DFT results

DFT (r2SCAN) run on CuCd6 [R-3] finished: atomic volume = 21 Å^3/atom
DFT (r2SCAN) run on Al2ZnGeN4 [Pm] finished: atomic volume = 11 Å^3/atom
DFT-LDA run on CaSbNO2 [I4/mcm] finished: atomic volume = 12 Å^3/atom
MACE-MPA-0 (machine-learned potential) run on Zr6Zn7 [R-3m] finished: atomic volume = 18 Å^3/atom
SG4 run on Pd2Ge [P4/nmm], -2.4% biaxial strain in the (001) plane finished: atomic volume = 15 Å^3/atom
DFT (r2SCAN) run on NiCoBa2Sb2 [P-6m2] (remark: doubtful) finished: atomic volume = 29 Å^3/atom
DFT-LDA run on Pd3Sn [Fm-3m] finished: atomic volume = 15 Å^3/atom; vs experiment: Pd3Sn (Pm-3m): volume 15.71 Å³/atom (diffraction)
r2SCAN+rVV10 run on Sn3CuNi3 [Cm] finished: atomic volume = 16 Å^3/atom